First-principles data

With r2SCAN+rVV10, we obtain for a (021) slab of orthorhombic Na-Hg-Pb compound Na2HgPb (Cmcm, #63) a WF of 3.7 eV. With an independent-particle absorption spectrum (r2SCAN+U, shifted to HSE06's gap), we obtain for rhombohedral Ni2CdTeO6 (R3, #146) (gap: HSE06, wavelength: 589, thickness: 500) a calculated absorption onset relative to the band gap of 0.68 eV, a refractive index at a wavelength of 589 nm of 2.10 and a birefringence at a wavelength of 589 nm of 0.022. With r²SCAN, we obtain for tetragonal Ag-Pb compound Ag3Pb (I4/mmm, #139) a magnetization M of 0.0 μB/atom. Calculations on 14H-silicon carbide (P3m1, #156) with TASK yield an excess of the minimum direct energy gap over Eg (DFT, TASK functional) of 1.22 eV. With r2SCAN with independent particles and HSE06's gap, where absorption reaches 1 per μm, we obtain for ScInN2 (Pna21) (remark: by direct transitions alone, 0.46 eV above the indirect gap) an optical absorption edge taken at α = 1 μm⁻¹ of 3.52 eV. Calculations on tetragonal KInTe2 (potassium indium telluride) (I4/mcm, #140) with r²SCAN yield a volume of 35 A^3/atom. In the lab, KInTe2 (I4/mcm) shows a volume of 33.53 Å³/atom (diffraction). Calculations on rhombohedral MgZrN2 (magnesium zirconium nitride) (R-3m, #166) with r²SCAN yield a shear modulus G of 134 GPa and a modulus of elasticity of 325 GPa. Calculations on a (100) slab of tetragonal Ba3Ta2O8 (barium tantalum oxide) (I41/a, #88) with r²SCAN yield a surface energy γ of 0.7 J/m2. Calculations on a (112) slab of orthorhombic Ca-Pt-In compound CaPtIn2 (Cmcm, #63) with r2SCAN+rVV10 yield a surface energy γ of 1.1 J/m2. Calculations on orthorhombic CaHg2Se3 (calcium mercury selenide) (Imm2, #44) with r2SCAN+rVV10 yield a mass per unit volume of 6.07 g/cm3, an energy above the lowest-energy combination of other phases of 162 meV/atom and an E_coh per atom of 2.75 eV atom⁻¹. Calculations on In3Ga5O12 (Ia-3d) with G0W0 with spin-orbit coupling yield a calculated band gap Eg of 3.8 eV. With HSE06+D3, we obtain for trigonal Ga2ZrF6 (gallium zirconium fluoride) (P-3m1, #164) an E_form of -2.8 eV atom⁻¹. With r2SCAN, from the Fermi surface, we obtain for Th4B2C4O (C2/m) an average plasma frequency of 2.11 eV. Calculations on pyrite-type RhSe2 (Pa-3) with r²SCAN yield an E_form of -0.5 eV atom⁻¹. With r²SCAN, we obtain for rhombohedral Ba-Sr-Au compound BaSr2Au2 (R-3, #148) a mass per unit volume of 6.74 g/cm3, an energy above the lowest-energy combination of other phases of 25 meV/atom, an E_coh per atom of 3.15 eV atom⁻¹ and a D(EF) of 0.66 per eV per atom. With derived from first-order quasi-harmonic phonons in HSE06 (with r2SCAN's k-mesh correction), we obtain for tetragonal InAlSb2 (indium aluminum antimonide) (P-4m2, #115) an absolute deviation of the average CLTE at room temperature from 17 × 10⁻⁶/K, calculated with HSE06 of 11.89 ×10⁻⁶ K⁻¹. Calculations on a (121) slab of tetragonal Mn12Ge5 (manganese germanide) (I4/m, #87) with r²SCAN yield a WF of 3.7 eV. With r2SCAN+rVV10, we obtain for orthorhombic Cd4Te3Se (Pmm2, #25) an a-axis lattice thermal conductivity at room temperature (r2SCAN, phonon BTE) of 3.91 W/m-K, a lattice thermal conductivity along the b axis at room temperature (BTE, r2SCAN) of 3.47 W/m-K, a c-axis κ_lat at room temperature from first-principles Boltzmann transport (r²SCAN) of 3.60 W/m-K, a κ-weighted median phonon MFP (r2SCAN, BTE, 300 K) of 126.5 nm, an isotopically pure average lattice thermal conductivity at room temperature (r2SCAN, BTE) of 3.69 W/m-K and a r2SCAN BTE 4ph share of heat-carrying phonon scattering at room temperature of 30.3 %. With r²SCAN, we obtain for MgGeTeO6 (P-31c) a calculated band gap Eg of 3.5 eV. With r²SCAN, we obtain for the (111) surface of LaNiSi2 (Cmcm) (no spin) a WF of 3.8 eV. With r²SCAN, we obtain for tetragonal Ta3Si (tantalum silicide) (P42/n, #86) a volume of 17 A^3/atom. Calculations on cubic ZrNb2O7 (zirconium niobium oxide) (Pa-3, #205) with HSE yield an E_form of -3.0 eV atom⁻¹. Calculations on orthorhombic Y4GeTe3 (Cmmm, #65) with r²SCAN yield a shear modulus G of 39 GPa and a modulus of elasticity of 96 GPa. Calculations on hexagonal ScNb2B6 (scandium niobium boride) (P6/mmm, #191) (spin-orbit: if heavy) with r²SCAN yield a phonon-limited resistivity along the most conductive direction at room temperature of 8.03 μΩ·cm, a maximum-to-minimum directional resistivity ratio of 1.68, a ρph(77 K) from Ziman's formula (r2SCAN, with any SOC correction) of 0.52 μΩ·cm, a d ln ρe-ph/dT at room temperature (r2SCAN, SOC-corrected where applicable) of 0.498 % per K, a τ_Drude (300 K, r2SCAN, SOC-corrected where applicable) of 16.8 fs and a bare plasma frequency from the r2SCAN functional, after any correction for spin-orbit effects of 5.60 eV.